Simulation summary

When alpha-Mg3Bi2 [P-3m1] is calculated with GGA-PBE (remark: doubtful), the elastic constant C44 is 14.56 GPa, the Poisson's ratio (Hill average) is 0.335, the longitudinal speed of sound in a polycrystal is 3.230 km/s, the transverse speed of sound in a polycrystal is 1.610 km/s and the elastic Debye temperature is 175.1 K. Measurements on Mg3Bi2 (P-3m1) find a longitudinal speed of sound of 3.12 km/s (polycrystal, resonant ultrasound spectroscopy), a transverse speed of sound of 1.52 km/s and a Debye temperature of 175 K (single crystal, calorimetric, T^3 term of low-temperature heat capacity).
We ran GGA-PBE on TaC [Fm-3m] (on the lattice of VC) and found that its elastic constant C44 is 236.3 GPa, its Poisson's ratio (Hill average) is 0.290, its longitudinal speed of sound in a polycrystal is 8.382 km/s, its transverse speed of sound in a polycrystal is 4.559 km/s and its elastic Debye temperature is 728.4 K. In the lab, unstrained TaC (NaCl type, Fm-3m) shows a Debye temperature of 616 K (calorimetric). In the lab, unstrained TaC (face centered cubic, Fm-3m) shows a Poisson's ratio of 0.24.
When Ni6SbSe2 [I4mm] is calculated with PET-OMat-S (machine-learned potential), the elastic constant C44 is 42.99 GPa, the Poisson's ratio (Hill average) is 0.349, the longitudinal speed of sound in a polycrystal is 4.548 km/s, the transverse speed of sound in a polycrystal is 2.187 km/s and the elastic Debye temperature is 302.5 K.
We ran EAM (force field) on AlCuPt2 [I-4m2] and found that its elastic constant C44 is 82.93 GPa, its Poisson's ratio (Hill average) is 0.368, its longitudinal speed of sound in a polycrystal is 4.499 km/s, its transverse speed of sound in a polycrystal is 2.058 km/s and its elastic Debye temperature is 286.7 K.
When ZnMnO2 [P3m1] is calculated with MACE-MPA-0 (machine-learned potential) (remark: not the ground state), the elastic constant C44 is 24.13 GPa, the Poisson's ratio (Hill average) is 0.381, the longitudinal speed of sound in a polycrystal is 5.540 km/s, the transverse speed of sound in a polycrystal is 2.426 km/s and the elastic Debye temperature is 344.8 K.
When Cd3S2Se [P3m1] is calculated with PET-OMat-S (machine-learned potential), the elastic constant C44 is 14.42 GPa, the Poisson's ratio (Hill average) is 0.348, the longitudinal speed of sound in a polycrystal is 3.854 km/s, the transverse speed of sound in a polycrystal is 1.860 km/s and the elastic Debye temperature is 206.5 K.
We ran PET-OMat-S+D3(BJ) (machine-learned potential) on In3PAs2 [P63mc] and found that its elastic constant C44 is 22.28 GPa.
We ran MACE-MPA-0 (machine-learned potential) on Ni6BAs2 [P-62m] and found that its elastic constant C44 is 61.62 GPa, its Poisson's ratio (Hill average) is 0.362, its longitudinal speed of sound in a polycrystal is 5.454 km/s, its transverse speed of sound in a polycrystal is 2.533 km/s and its elastic Debye temperature is 380.6 K.